BaSrGa₆AlIn in No. 44; r²SCAN (remark: doubtful); DOS within ~0.4 eV of E_F 0.292 states/eV per atom
IrAsTe in No. 14, (001) surface, 6.2 Å thin film; HSE; workfunction 4.80 eV
FeCoPt in No. 187, (112̄0) surface, 10.2 Å thin film; AM05; DOS within ~0.2 eV of E_F 0.790 states/eV per atom; spin polarisation near the Fermi level -62.55 %; max. atomic spin moment m_s 3.018 μ_B
KNaLiRhH₆ in No. 216; HSE; E_f -0.41 eV per atom
Lu₄Te₃O₄ in No. 12; GGA-PBEsol (remark: doubtful: the k-mesh, or the interpolation on it, may be too coarse); photon energy at which the absorption coefficient reaches 10 μm⁻¹ 0.733 eV; reflectance at 589 nm 20.39 %; index of refraction n for 589 nm light 2.624; imaginary part of the refractive index at 589 nm 0.227
Rh₃Co₇ in No. 38; GGA-PBEsol; DOS within ~0.2 eV of E_F 1.130 states/eV per atom; spin polarisation near the Fermi level -17.48 %; max. atomic spin moment m_s 1.793 μ_B
YAgTe₂ in No. 113; DFT-LDA; volume per atom 27.4 Å^3/atom
high-pressure hexagonal Li₂CO₃, neutral C vacancy, 36-atom host supercell, chemical potentials taken from the elemental phases; r²SCAN; defect formation energy 6.59 eV
SrPd₂InSn in No. 129, (100) surface, 9.3 Å thin film; TASK; workfunction 3.40 eV
MoSTe in No. 62, Bi at the Te position, 1 out of 8; rVV10; computed maximum bandgap in the neighbourhood of the Fermi energy 0.407 eV; computed HOMO-LUMO gap 0.000 eV
La₂CoPdC in No. 123; r²SCAN; a-axis length 5.317 Å; c-axis lattice parameter 3.599 Å
HfZr₂Zn₃ in No. 123; HSE; DOS within ~0.4 eV of E_F 0.282 states/eV per atom
Li₂TiF₆ in No. 162; GGA-PBEsol; compression modulus 61 GPa
RbBaBr₃ in No. 59, (100) surface, 12.2 Å thin film; HSE12s; computed electronic band gap 5.09 eV
CuAu-type NbIr; r²SCAN; a-axis length 2.859 Å; c-axis lattice parameter 3.876 Å [experimental value: a = 2.848, c = 3.863 Å (diffraction)]
Cs2Po5 in C2/m, (001) surface, 15.9 Å film; vdW-DF-C09 (remark: doubtful: it includes the strain energy of another functional's geometry); surface energy per unit area 0.32 J m⁻²
Sr2AuCu in P21/m; r²SCAN+SOC (remark: doubtful: it includes the strain energy of another functional's geometry); E_f -0.45 eV per atom
MgRhZn, (001) film, around 14 Å in thickness, indices relative to the ordered structure's axes, outermost Mg exchanged for Ag; rev-vdW-DF2; workfunction 5.16 eV
PdAuAl₄ in No. 123, (101) surface, 10.3 Å thin film; r²SCAN; DOS within ~0.2 eV of E_F 0.365 states/eV per atom
Cu₂MnGeSe₄ in No. 121, neutral interstitial Li, 32-atom supercell; HSE; total magnetic moment per cell 19.48 μ_B; max. atomic spin moment m_s 4.485 μ_B
CaLaCuTe3 in P21/m, (010) surface, 8.6 Å film; HSE03; computed electronic band gap 1.87 eV
Sc₄InBiN₂ in No. 187, neutral In vacancy, 32-atom host supercell, chemical potentials taken from the elemental phases; r²SCAN; defect formation energy 2.30 eV
Ni₂ZnSn₂Pb₂ in No. 8; HISS; volume per atom 20.4 Å^3/atom
wolframite-type ScTaO4 in P2/c, Pt substituting for Sc, 12.5% Pt; HSE; a-axis length 4.793 Å; unit-cell edge length b 5.705 Å; c-axis lattice parameter 5.105 Å; average nearest-neighbor distance at the 6-coordinate dopant site 2.108 Å; change in average atomic volume 0.101 %